{"compound": "TiAu2", "space_group": "I4/mmm", "method": "HSE06", "volume [Å³ per atom]": 17.0, "expt.": "volume = 16.74 Å³/atom (diffraction)"}